* Y3AlO [Pm-3m]: SG4 bulk modulus K 90 GPa
* stannite-type Cu₂CdSiTe₄, uniaxial strain ∥ [100]: -1%: sX-LDA computed Eg 1.27 eV
* TiNbPd₄ [Pmmm]: TM electronic density of states near the Fermi level (within about 0.2 eV) 0.724 states/eV per atom
* CsNO₃ [R3m]: rMS-RPBEl heat of formation -0.87 eV per atom; vs lab value: CsNO3 (P31): formation enthalpy -506.1 kJ/mol (298.15 K, National Bureau of Standards evaluation of thermochemical measurements)
* CaLaPd₂As₂ [P3̄m1]: DFT-r2SCAN computed Eg 0.00 eV
* In₂Ga₄AlP₇ [Imm2]: DFT-PBEsol bulk modulus K 79 GPa
* La3As2Bi [P-3m1]: DFT-HSE06 lowest zone-center optical phonon frequency (negative if imaginary) 69.34 cm-1
* LaMoN₃ [Pmc2₁]: DFT-HSE06 lowest zone-center optical phonon frequency (negative if imaginary) 73.38 cm-1